Simulation summary

Calculations on Na2Ca8O9 [R-3m, #166] with DFT-r2SCAN yield a magnetic moment of 0.00 μB per atom. With DFT-r2SCAN, we obtain for Cu2MgSnS4 [Pm, #6] a magnetic moment of 0.00 μB per atom. With DFT-r2SCAN, we obtain for NiAuBi2 [P-3m1, #164] a volume per atom of 22.5 Å³ per atom. With r2SCAN+rVV10, we obtain for NH4FeBr3 [P1, #1] a formation energy of -0.63 eV atom⁻¹. With PBE+U, we obtain for SrFe2O4 [Ama2, #40] a volume per atom of 15.7 Å³ per atom. In the lab, SrFe2O4 (P21/c) shows a volume of 14.32 Å³/atom (diffraction). Calculations on Sm2(O2)3 [R-3c, #167] with DFT-r2SCAN (remark: 4f moments left out) yield a magnetic moment of 0.00 μB per atom. Calculations on BiAu3I6 [P-31m] with r2SCAN+rVV10 yield a volume per atom of 38.1 Å³ per atom. Calculations on HgVO3 [P-1] with r2SCAN+rVV10 yield a bulk modulus of 52 GPa.